compound; space group; theory; atomic volume [Å^3/atom]; experimental value
Sn2GeSi9; P31m; GGA-PBE; 23.0; -
BiNbTa2Na4O12; I4/mmm; MACE-MPA-0 (machine-learned potential); 13.2; -
Ga4PAs2Sb; P-42m; r²SCAN; 23.5; -
Al4B2P5N; P1; GGA-PBE; 15.6; -
PbGeP2; P3m1; DFT-LDA; 26.1; -
brucite H2MgO2; P-3m1; PBE+D3(BJ); 7.9; volume 8.15 Å³/atom (diffraction)
ZnCd2Te3; P3m1; SevenNet-l3i5+D3(BJ) (machine-learned potential); 32.5; -
Al3ScZnMgO8; R3m; rigid-ion Morse (force field); 10.0; -
AlGaIn2O6; Cm; GGA-PBEsol; 11.2; -
NiFe; C2/m; EAM (force field); 11.2; NiFe (P4/mmm): volume 11.49 Å³/atom (diffraction)
Pb8SeS3Te4; R-3m; GGA-PBEsol; 29.7; -
cristobalite-type GeO2; P41212; MACE-MPA-0+D3(BJ) (machine-learned potential); 14.9; GeO2 (P42/mnm): volume 9.26 Å³/atom (diffraction)
ordered W0.75Mo0.25Si2; Immm; PET-MAD-S 1.6 (machine-learned potential); 13.3; -
GaScO3; R32; revPBE; 11.3; -
CSi5; P3m1; MACE-MPA-0 (machine-learned potential); 17.0; -
Zn2MgCdO4; Amm2; MACE-MPA-0 (machine-learned potential); 14.1; -
SnGa4Ba; P3m1; GGA-PBEsol; 23.5; -
Ru3Ta; Pm-3m; PET-OMAD-S (machine-learned potential); 14.3; -
hexagonal FeSe; P63/mmc; MACE-MPA-0 (machine-learned potential); 16.0; volume 17.06 Å³/atom (diffraction)
ordered In0.5Ga0.5Se; P63mc; DFT-LDA; 25.6; -
Ni2PdPtSi4; Pm; MACE-MPA-0 (machine-learned potential); 13.5; -
NiCo2Fe3; Cmmm; GGA-PBE; 11.5; -
CuAu-ordered In0.5Ga0.5Sb; -; WC; 32.1; -
Al8TiTa; P2/m; CHGNet 0.3.0 (machine-learned potential); 16.6; -